MgZn2O3 in P3m1, +2.4% biaxial strain in the (0001) plane / HSE06@PBE / calculated E<sub>g</sub> (direct) 2.983 eV; vs expt.: MgZn2O3 (alloy, P63mc): band gap = 3.99 eV (film, optical transmission)
MoNi in R-3m / PW91 / volume 13.6 Å^3/atom
ordered W<sub>0.125</sub>Mo<sub>0.875</sub>N in Cm, biaxial ε<sub>∥</sub> = +3%, (010) plane / SevenNet-0 (machine-learned potential) / volume 10.7 Å^3/atom
ordered Mg<sub>0.5</sub>Zn<sub>0.5</sub>O in Pmn2<sub>1</sub>, biaxial ε<sub>∥</sub> = -1%, (001) plane / GGA-PBE / harmonic mean of the directional hole effective masses 0.847 m0 / E<sub>strain</sub> 1.542 meV atom⁻¹ / mean in-plane stress σ<sub>∥</sub> (positive = tensile) -1.933 GPa